Simulation summary

According to LAK, the (11-20) surface of HgSnS (space group P3m1) (9.9 Å film) has an ionization potential of 4.9 eV.
According to PBEsol, In2AlGaP2As2 (space group P2) has a computed band gap of 0.7 eV.
According to vdW-DF3-opt1, LAO (space group Imma) has a computed widest gap near the Fermi level of 3.757 eV and a computed gap between filled and empty levels of 3.757 eV. In the lab, LaAlO3 (R-3c) shows a band gap of 5.6 eV (single crystal, optical measurement).
According to PET-MAD-S 1.6 (machine-learned potential), V2GaC (space group R-3m) has a formation energy of -0.6 eV/atom.
According to BLYP, Fe4RuCo4Ni (space group Pm) (remark: doubtful: it includes the strain energy of another functional's geometry) has an energy of mixing from Fe5Co4Ni and Ru5Co4Ni in the P4/m structure of 16.93 meV/atom.
According to r2SCAN, the (110) surface of Sc3Te2Se2 (space group C2/m) (7.4 Å film) has a work function of 4.1 eV.
At the HSE06 level, Sc4PS4(110) surface (space group I4/m) (slab thickness = 17.3 Å) shows a density of states within about 0.2 eV of the Fermi level of 0.254 states/eV per atom.
According to PBEsol, a niobium dopant on a scandium site (Nb_Sc) in ScZrRh2 (space group P4/mmm) (1 out of 8) has a density of states within about 0.4 eV of the Fermi level of 0.720 states/eV per atom.
According to MS-PBEl, a zinc dopant on a copper site (Zn_Cu) in Hf4PdCu (space group Cmmm) (1 out of 6) has a density of states within about 0.4 eV of the Fermi level of 0.605 states/eV per atom.
At the MACE-MPA-0 (machine-learned potential) level, Hf2ZrTiO2 (space group C2/m) shows a transverse speed of sound in a polycrystal of 2.682 km/s and an elastic Debye temperature of 363.3 K.
According to BEEF-vdW, YScSe2(11-20) surface (space group R3m) (slab thickness = 7.6 Å) has a density of states within about 0.2 eV of the Fermi level of 0.684 states/eV per atom.
At the HISS level, Al2MnWO8(010) surface (space group Cmmm) (slab thickness = 9.7 Å) shows an electron affinity of 6.3 eV.
At the HISS+SOC level, the (11-20) surface of RbK2Bi (space group P-6m2) (12.4 Å film) (remark: doubtful: the gap is so narrow that the bands may be crossed or inverted) shows a computed smallest direct gap of 0.182 eV.
According to HSE06, an iron dopant on a vanadium site (Fe_V) (next to 3 Ge and 7 Si) in V2Mo2Ge3Si5 (space group Amm2) (1 out of 6) has a density of states within about 0.4 eV of the Fermi level of 0.243 states/eV per atom.
According to PET-OMat-S (machine-learned potential), a tin dopant on a silicon site (Sn_Si) in HfWSi (space group Pnma) (1 out of 8) has a substitution energy of 2.2 eV.
At the r2SCAN+rVV10 level, InGaNAs(010) surface (space group Cm) (slab thickness = 9.2 Å) shows an ionization potential of 4.7 eV.